Calculated properties

mBEEF run on AgBPt₂ (P3̄m1) finished: calculated bandgap = 0.00 eV
MS0 run on Hg₂Mg₂SSeTe₂ (Amm2) finished: average electron effective mass = 0.11 mₑ
r2SCAN meta-GGA run on CdH₆RuSr (Cm) (remark: doubtful) finished: m_h* (harmonic average over directions) = 5.882 mₑ
DFT-LDA run on GaWZn₂ (P4/mmm) finished: atomic volume = 13.8 Å^3/atom
r2SCAN meta-GGA run on Al₅As₂P₂Sb (R3m), at 1.5 GPa finished: atomic volume = 22.7 Å^3/atom
r2SCAN meta-GGA run on AgBrH₃N (P2₁/m) finished: calculated bandgap = 2.75 eV
DFT (PBEsol) run on In₂Pd (Fm3̄m) finished: electron-phonon resistivity at 300 K = 5.8 micro-ohm cm
WC run on Rb2NaLiSe2 (P-4m2) (remark: without LO-TO splitting) finished: highest-frequency Γ mode without LO–TO splitting = 291 cm⁻¹
DFT-LDA run on CdSSeZn (Cm), at 1.5 GPa finished: calculated direct gap E_g,dir = 0.877 eV [measured: Cd0.5Zn0.5S0.5Se0.5 (wurtzite, P63mc): band gap = 2.43 eV (film, 300 K, optical transmission)]
r2SCAN meta-GGA run on MnPtNi4 (Cmmm), +0.75% uniaxial strain along [100] finished: density of states N(E) averaged over approximately E_F ± 0.2 eV = 0.720 states/eV per atom, DOS spin polarization near E_F = -49.86 %, highest spin moment of any atom = 3.807 μB, strain energy = 0.333 meV/atom, uniaxial tensile stress (negative in compression) = 1.231 GPa
HSEsol run on MoO₁₂Y₆ (R3̄) finished: calculated bandgap = 3.61 eV
HSE06 hybrid DFT run on CdPb₃Sn₂Te₆ (C2/m) finished: calculated bandgap = 0.43 eV
HSE06+D3(BJ) run on MoS₂SeTeZr (P1) (remark: doubtful: it includes the strain energy of another functional's geometry) finished: ΔE_mix vs. Cm Mo₂S₂SeTe and Cm Zr₂S₂SeTe = 95.48 meV/atom
DFT (PBEsol) run on S₂SeZn₃ (P3m1), (0001) plane strained biaxially by +3% finished: out-of-plane strain normal to (0001) = -1.876 %
DFT (PBEsol) run on TlPS2TeSe (P1) finished: calculated bandgap = 0.50 eV
DFT-LDA run on C₃InLuN₆ (R3) finished: average high-frequency dielectric constant = 4.116, orientationally averaged refractive index in the long-wavelength limit = 2.029, birefringence Δn (n_e − n_o) = 0.585
DFT (PBEsol) run on Ag4TiTe4 (I-42m) finished: c13 = 40.77 GPa, c33 = 65.79 GPa, c44 = 15.25 GPa, Voigt-Reuss-Hill Poisson ratio ν_VRH = 0.357, polycrystalline longitudinal sound velocity = 3.237 km/s, S-wave velocity of the polycrystalline material = 1.526 km/s
HSE06 hybrid DFT run on TaTi₂W₃ (Cmmm) finished: calculated bandgap = 0.00 eV
r²SCAN+SOC run on N₆Ta₅V (P6̄) finished: atomic volume = 11.0 Å^3/atom
HSE06 hybrid DFT run on hexagonal close-packed Lu, (112̄0) plane strained biaxially by +2% finished: lowest zone-center optical phonon frequency (negative if imaginary) = 60.37 cm⁻¹
PET-OMat-S (machine-learned potential) run on CdZnSn2As4 (I-4), at 4.5 GPa (remark: without LO-TO splitting) finished: highest-frequency Γ mode without LO–TO splitting = 242 cm⁻¹
HSE12s run on D019 Co₃Mo finished: density of states N(E) averaged over approximately E_F ± 0.2 eV = 0.233 states/eV per atom, DOS spin polarization near E_F = -22.06 %, highest spin moment of any atom = 2.584 μB
DFT (PBEsol) run on Rh₃Sc (P6₃/mmc) finished: lowest zone-center optical phonon frequency (negative if imaginary) = 101.0 cm⁻¹, ab-plane electron-phonon resistivity at 300 K = 16.14 micro-ohm cm, c-axis resistivity due to electron-phonon scattering at 300 K = 15.72 micro-ohm cm, total EPC strength λ = 0.335, electronic mean free path at T = 300 K = 7.415 nm
PBEsol+DMFT run on Al₃CoTa₂ (R3̄m), ε_[112̄0] = -0.5%, uniaxial finished: max. long-lived d moment (PM state) = 0.262 μB, largest instantaneous d-electron local moment = 1.404 μB, mass enhancement factor = 1.198